Simulation summary

With r²SCAN, we obtain for orthorhombic InAlTi₃Hf₃ in Pmm2 a calculated bandgap energy of 0.00 eV.
With HSE06, we obtain for the (11-20) surface of trigonal Ga₂PSb in P3m1 (film thickness 4.1 Å) (remark: doubtful: it includes the strain energy of another functional's geometry) a surface energy per unit area of 0.38 J/m2.
With PBEsol, we obtain for monoclinic OsSrO₃ in C2/m a volume of 15.1 Å3/atom.
With r²SCAN, we obtain for the (100) surface of monoclinic VCoS₃ in P2₁/m (film thickness 11.6 Å) a surface energy per unit area of 0.92 J/m2.
Calculations on orthorhombic MnFe₅GeGa in Amm2 with HSE06 yield a calculated bandgap energy of 0.00 eV.
Calculations on the (110) surface of monoclinic Al₃Ag₄ in C2/m (film thickness 8.3 Å) with PET-OMat-S (machine-learned potential) yield a surface energy per unit area of 0.86 J/m2.
With SCAN+rVV10, we obtain for a germanium dopant on a silicon site in orthorhombic K₂SiP₂ in Ibam (substituted fraction x = 1/6) (remark: doubtful: it includes the strain energy of another functional's geometry) an energy of substitution of 0.67 eV.
Calculations on orthorhombic Al₂Au₂U in Cmme with SevenNet-0 (machine-learned potential) (remark: not the ground state) yield a Voigt–Reuss–Hill shear modulus of 25.16 GPa, a modulus of elasticity (Hill average) of 70.15 GPa, a single-crystal elastic constant C11 of 139.8 GPa, a single-crystal elastic constant C12 of 90.34 GPa, a single-crystal elastic constant C13 of 102.3 GPa and a single-crystal elastic constant C33 of 126.2 GPa.
Calculations on the (100) surface of monoclinic Au₂Pd₆Pt in C2/m (film thickness 4.2 Å) with LDA yield an electron work function of 5.18 eV.
Calculations on a hafnium dopant on a manganese site (next to 4 Co and 4 Mn) in cubic AlCoMn₂ in F-43m (substituted fraction x = 1/16) with HSE06 (remark: doubtful: the moment doesn't fit the electron count, so bands are partly filled on this k-mesh) yield a calculated occupied-unoccupied gap of 0.000 eV, a net magnetic moment of the simulation cell (spin only) of 62.25 μ_B and a largest atomic spin magnetic moment of 3.809 μ_B.
Calculations on the (110) surface of tetragonal Ge₂C in I4₁/amd (film thickness 11.0 Å) with r²SCAN yield a calculated bandgap energy of 0.00 eV.
With AM05, we obtain for a zirconium dopant on a tin site in Cu3Au-type SnNi₃ (substituted fraction x = 1/8) a N(E) within ~0.4 eV of E_F of 0.803 states/eV per atom.
With PBEsol, we obtain for a sheet of rhombohedral HfSHBr in R3m (layer number N = 1) a directional harmonic mean hole mass ⟨1/m_h*⟩⁻¹ of 0.552 m₀.
In experiments on V2O5 (Pmmn), the band gap is 2.1 eV. With optB88-vdW, we obtain for alpha-V₂O₅ a calculated width of the largest electronic gap close to E_F of 1.841 eV and a calculated occupied-unoccupied gap of 1.841 eV.
Calculations on orthorhombic PdTl₂ClBr₃ in Amm2 with r2SCAN+SOC yield a directional harmonic mean hole mass ⟨1/m_h*⟩⁻¹ of 0.657 m₀.
With PBEsol, we obtain for the (010) surface of HfZrO4 in Pc (10.1 Å film) a surface energy per unit area of 1.88 J/m2.
With DD-r2SCANH, we obtain for hexagonal Mo₃WSe₈ in P-6m2 a calculated width of the largest electronic gap close to E_F of 1.333 eV and a calculated occupied-unoccupied gap of 1.333 eV.
Calculations on the (100) surface of tetragonal BiZnBaSb in I4/mmm (film thickness 6.8 Å) with r²SCAN yield an electron work function of 3.80 eV.
With MACE-MPA-0 (machine-learned potential), we obtain for a neutral boron antisite on the antimony site in rhombohedral B₄PAs₂Sb in R3m (pure-element reservoirs, 32-atom supercell) an energy of formation of 0.23 eV.
With r2SCAN+D3(BJ), we obtain for a neutral vacancy on the sulfur sublattice (next to 2 Nb and 1 Ta) in orthorhombic MoNbTa₂S₈ in Pmm2 (pure-element reservoirs, 24-atom supercell) an energy of formation of 2.76 eV.
With mBEEF, we obtain for a sheet of ZrHfS₂Se₂ a conduction band minimum below the vacuum level of 5.28 eV.
With HSE06, we obtain for MnAu6Cd2 in C2/m (remark: not the ground state) a N(E) within ~0.4 eV of E_F of 0.237 states/eV per atom, a spin polarization near the Fermi level of -0.29 % and a largest atomic spin magnetic moment of 4.578 μ_B.
With HSE06, we obtain for a (010) film of Hf₂S₃ (thickness ≈ 11 Å, Se substituted for the outermost S) an electron work function of 3.99 eV.
With MACE-MPA-0 (machine-learned potential), we obtain for trigonal In₂CuNiPd in P3m1 (remark: without LO-TO splitting) a maximum zone-center phonon frequency (no LO-TO splitting) of 218 cm-1.
When Sn (I41/amd) is measured, the volume is 27.06 Å³/atom (298 K, diffraction). With PET-MAD-S 1.6 (machine-learned potential), we obtain for hcp Sn in P6₃/mmc a volume of 27.1 Å3/atom.
Calculations on monoclinic Ge₂SnF₈ in C2/m with HSE06 yield an electron effective mass of 1.19 m₀.
With r²SCAN, we obtain for the (0001) surface of Ag3ZnIn3 in P63/mmc (11.1 Å film) a surface energy per unit area of 0.76 J/m2.
With optPBE-vdW, we obtain for a tin dopant on a germanium site in monoclinic Cu₂GeTe₃ in Cm (substituted fraction x = 1/5) a N(E) within ~0.4 eV of E_F of 0.239 states/eV per atom.
With r²SCAN, we obtain for tetragonal Sn₄PtNiFe₂Nb₄ in I-4 an E_f of -0.29 eV atom⁻¹.
Calculations on Rb3LuSc2Po6 in C2/m with HSE06 yield a Voigt–Reuss–Hill shear modulus of 16.41 GPa, a modulus of elasticity (Hill average) of 41.01 GPa, a mixing energy relative to RbScPo₂ and RbLuPo₂ in the R-3m structure of 2.037 meV atom⁻¹, a Poisson's ratio (Hill) of 0.250, a polycrystalline P-wave velocity of 2.744 km/s and a polycrystalline shear wave velocity of 1.585 km/s.
Calculations on a neutral vacancy on the nitrogen sublattice (next to 1 Ge) in rhombohedral Sn₃GeSi₂N₈ in R3m (pure-element reservoirs, 28-atom supercell) with optPBE-vdW yield an energy of formation of 1.47 eV.
Calculations on rhombohedral Cu₃Co₃S₈ in R-3m with LDA yield a N(E) within ~0.4 eV of E_F of 0.640 states/eV per atom.